PET-MAD-S 1.6 (machine-learned potential) run on ordered FrK3Te1.5Se0.5 (Fmm2) finished: formation energy = -1.2 eV/atom
r²SCAN run on rhombohedral BiFeO3 (R3c) finished: formation energy = -1.5 eV/atom
HSE run on Mg3Cd3Se5Te (P3m1) finished: formation energy = -1.0 eV/atom
GGA-PBEsol run on Mg2CdZnSe4 (I-42m) finished: formation energy = -0.9 eV/atom
DFT-LDA run on Li2ZnBr4 (lithium zinc bromide) (I-4) finished: formation energy = -1.5 eV/atom
r2SCAN+rVV10 run on HfZrCSb (P63mc) finished: formation energy = -0.9 eV/atom
r²SCAN run on Al3B2As4Sb (R3m) finished: formation energy = -0.1 eV/atom
vdW-DF2 run on Ba2ScO4 (I4/mmm) finished: formation energy = -3.2 eV/atom
GGA-PBEsol run on Cu2NiSn (P4/mmm) finished: formation energy = -0.1 eV/atom [experiment: Cu2NiSn (alloy, Fm-3m): formation enthalpy -56.39 kJ/mol (298 K, tin solution drop calorimetry)]
PET-OMAD-S (machine-learned potential) run on Mg4Pt2InAl (P-6m2) finished: formation energy = -0.6 eV/atom
HSE run on TaNbN2 (Pmc21) (remark: doubtful: it includes the strain energy of another functional's geometry) finished: formation energy = -0.8 eV/atom
HSE run on RuMo3CN (Imm2) (remark: doubtful: it includes the strain energy of another functional's geometry) finished: formation energy = 0.0 eV/atom